Calculated properties

AgNi$_{2}$GaF$_{8}$ (Cmmm, orthorhombic) by PBEsol → volume per atom 12.1 Å^3/atom
ZnCd$_{4}$S$_{4}$Se (P1, triclinic) by Stillinger-Weber (force field) → volume per atom 24.4 Å^3/atom
CuC$_{4}$N$_{2}$H$_{4}$Cl$_{2}$ (C2/m, monoclinic) by HSE06+D3 → volume per atom 11.7 Å^3/atom; vs expt.: volume 11.75 Å³/atom (295 K, diffraction)
Cs2 Ge1 Se4 Sn1 Sr1 (Cm) by PBEsol → volume per atom 32.5 Å^3/atom
Zr$_{5}$TiN$_{6}$ (P$\bar{6}$, hexagonal) by PBEsol → volume per atom 12.4 Å^3/atom
HfZr4In (P2/m) by HISS → volume per atom 22.8 Å^3/atom
ordered HfSe$_{1.75}$S$_{0.25}$ (Pm, monoclinic) by rVV10 → volume per atom 25.7 Å^3/atom
NbCo4Ag (F-43m) by LDA → volume per atom 11.8 Å^3/atom
LaAg4Al2 (I4/mmm) by r2SCAN → volume per atom 19.3 Å^3/atom
FrNaLiP (Pmn2$_{1}$, orthorhombic) by HSE06 → volume per atom 29.4 Å^3/atom
Ir$_{2}$CoAl (P3m1, trigonal) by PBEsol → volume per atom 13.1 Å^3/atom
Mo2Se3Te (Pm) by r²SCAN+rVV10 → volume per atom 22.6 Å^3/atom